Simulation summary

1. Ge₂N₂O in Cmc2₁, -2% uniaxial strain along [010]: DFT (PBEsol) minimum optical phonon frequency ω_min at the Γ point (imaginary modes negative) 135.4 cm⁻¹, direction-averaged optical dielectric constant 4.181, long-wavelength index of refraction (isotropic average) 2.045; vs measured: Ge2N2O (phase not stated): refractive index 1.8 (film, GeO2 layer nitrided by long ammonia anneal)
2. Ti5Pd in Cmmm: EAM (force field) B0 126 GPa
3. α-AuO₂F₆: rev-vdW-DF2 maximum local spin moment 0.431 Bohr magnetons
4. rock-salt SnTe, -2.25% uniaxial strain along [001]: DFT (PBEsol) cell volume per atom 30.3 Å³/atom; vs measured: unstrained SnTe (Fm-3m): volume 31.55 Å³/atom (diffraction)
5. L12 Mn₃Ge: DFT (PBEsol) minimum optical phonon frequency ω_min at the Γ point (imaginary modes negative) 183.9 cm⁻¹
6. CuC2N3 in Cmcm: HSE06+D3(BJ) calculated smallest direct gap 3.946 eV
7. TeAsCl in P6₃mc, +2.4% uniaxial strain along [1-100]: DFT (LDA) calculated smallest direct gap 1.043 eV
8. InAl₂NAs₂ in Cm: DFT (PBEsol) electronic DOS in a window of about ±0.2 eV centered on the Fermi energy 0.093 states/eV per atom